Comparing methods with experiment: net moment

HfMnP (Pnma)
- calculated, DFT-r2SCAN: 0.69 μB/atom
- calculated, DFT-PBE: 0.63 μB/atom
- calculated, revTPSS: 0.64 μB/atom
- experiment: 0.6667 μB (saturation moment per atom, orthorhombic TiNiSi-type, 2 K, magnetometry)

C1b MnPtSb
- calculated, AM05: 1.335 μB/atom
- calculated, DFT-PBE: 1.347 μB/atom
- calculated, DFT (LDA): 1.334 μB/atom
- calculated, DFT-HSE06: 1.428 μB/atom
- calculated, r²SCAN+rVV10: 1.386 μB/atom
- experiment: 1.3 μB (saturation moment per atom, C1b, approximate value)
- experiment: 1.38 μB (saturation moment per atom)
- experiment: 1.33 μB (saturation moment per atom, C1_b half-Heusler)

Fe2CoGe (F-43m)
- calculated, DFT-HSE06: 1.707 μB/atom
- calculated, WC: 1.251 μB/atom
- calculated, DFT (LDA): 1.193 μB/atom
- calculated, DFT-PBE: 1.275 μB/atom
- calculated, DFT-r2SCAN: 1.47 μB/atom
- experiment: 1.35 μB (saturation moment per atom, polycrystal, 5 K, SQUID magnetometry at 5 T)

EuIrAl4Si2 (P4/mmm)
- calculated, DFT-PBE: 0 μB/atom
- calculated, DFT-r2SCAN: 0 μB/atom
- experiment: 0.875 μB (saturation moment per atom, tetragonal ordered KCu4S3-type, single crystal, 2 K, isothermal magnetization)

LaCo4B (P6/mmm)
- calculated, DFT-PBE: 0.568 μB/atom
- calculated, DFT-PBEsol: 0.54 μB/atom
- calculated, DFT-r2SCAN: 0.71 μB/atom
- experiment: 0.533 μB (saturation moment per atom, CeCo4B type)

Rh2CoSn (I4/mmm)
- calculated, N12: 0.49 μB/atom
- calculated, DFT-HSE06: 0.6 μB/atom
- calculated, PBEsol+SOC: 0.549 μB/atom
- calculated, DFT-r2SCAN: 0.69 μB/atom
- calculated, DFT (LDA): 0.52 μB/atom
- experiment: 0.61 μB (saturation moment per atom)

spinel Fe2TiO4 (Fd-3m)
- calculated, DFT-HSE06: 0 μB/atom
- calculated, DFT-PBE: 1.143 μB/atom
- calculated, DFT-PBEsol: 1.143 μB/atom
- calculated, DFT (LDA): 1.143 μB/atom
- calculated, DFT-r2SCAN: 1.143 μB/atom
- experiment: 0.029 μB (saturation moment per atom, ulvöspinel, in a saturating field, approximate; weak net moment of a nominal antiferromagnet)
- experiment: 0.0514 μB (saturation moment per atom, spinel)

cubic Laves phase DyAl2
- calculated, DFT-PBEsol: 1.618 μB/atom
- calculated, WC: 1.627 μB/atom
- calculated, DFT-r2SCAN: 1.639 μB/atom
- calculated, RPBE: 1.711 μB/atom
- experiment: 3.21 μB (saturation moment per atom, C15)
- experiment: 3.03 μB (saturation moment per atom, C15)
- experiment: 3.043 μB (saturation moment per atom, powder, 4.2 K, vibrating-sample magnetometry)
- experiment: 3.32 μB/atom (give or take 0.1, extrapolated to infinite field, at 2 K, by magnetometry, on a polycrystal)

GdNiAl4Ge2 (R-3m)
- calculated, optPBE-vdW: 0.868 μB/atom
- calculated, DFT-PBEsol: 0.871 μB/atom
- calculated, DFT-r2SCAN: 0 μB/atom
- experiment: 0.8375 μB (saturation moment per atom, single crystal, in a saturating field, 1.8 K, magnetisation at 7 T)
- experiment: 0.8413 μB (saturation moment per atom, polycrystal, in a saturating field, 3 K, VSM magnetisation at 80 kOe)

W3Fe3N (Fd-3m)
- calculated, DFT-r2SCAN: 1.149 μB/atom
- experiment: 0.326 μB (saturation moment per atom, eta-6 carbide type, polycrystal, 5 K, SQUID magnetometry)

CeAl (Cmcm)
- calculated, DFT-PBEsol: 0.284 μB/atom
- calculated, PBEsol+SOC: 0.242 μB/atom
- calculated, BEEF-vdW: 0.445 μB/atom
- calculated, DFT-HSE06: 0.515 μB/atom
- calculated, DFT-r2SCAN: 0.485 μB/atom
- experiment: 0.8 μB (saturation moment per atom, in a saturating field, 2 K, magnetisation at 140 kOe)

LuCo4B (P6/mmm)
- calculated, DFT (LDA): 0.497 μB/atom
- calculated, DFT-r2SCAN: 0.798 μB/atom
- calculated, DFT-PBEsol: 0.585 μB/atom
- calculated, DFT-PBE: 0.617 μB/atom
- experiment: 0.357 μB (saturation moment per atom)